{"compound": "low cristobalite (silica)", "system": "ε_biax = +1.2% in the (001) plane", "expt.": "unstrained SiO2 (P41212): volume 14.40 Å³/atom (338 K, diffraction)", "method": "revPBE+D3(BJ)", "atomic volume [Å^3/atom]": 13.2}
{"compound": "rhombohedral KNbO3", "space_group": "R3m", "expt.": "KNbO3 (P4mm): volume 12.98 Å³/atom (diffraction)", "method": "optB88-vdW", "atomic volume [Å^3/atom]": 13.3}
{"compound": "orthorhombic SSe₃Sn₄", "space_group": "Pmmm", "method": "PET-OMAD-S (machine-learned potential)", "atomic volume [Å^3/atom]": 25.7}
{"compound": "chalcopyrite lithium gallium telluride", "method": "PET-MAD-S 1.6 (machine-learned potential)", "atomic volume [Å^3/atom]": 29.9}
{"compound": "tetragonal GaSb (gallium antimonide)", "space_group": "P4/nmm", "method": "LDA", "atomic volume [Å^3/atom]": 22.5}
{"compound": "LiInO2", "space_group": "R-3m", "method": "MACE-MPA-0 (machine-learned potential)", "atomic volume [Å^3/atom]": 11.3}
{"compound": "B2 RuTi", "expt.": "volume 14.47 Å³/atom (diffraction)", "method": "PBEsol", "atomic volume [Å^3/atom]": 14.1}
{"compound": "orthorhombic AlAsGaN", "space_group": "Pmm2", "method": "MACE-MPA-0 (machine-learned potential)", "remark": "doubtful: it relaxed to a cell whose proportions differ from the given one's by over 8%", "atomic volume [Å^3/atom]": 16.2}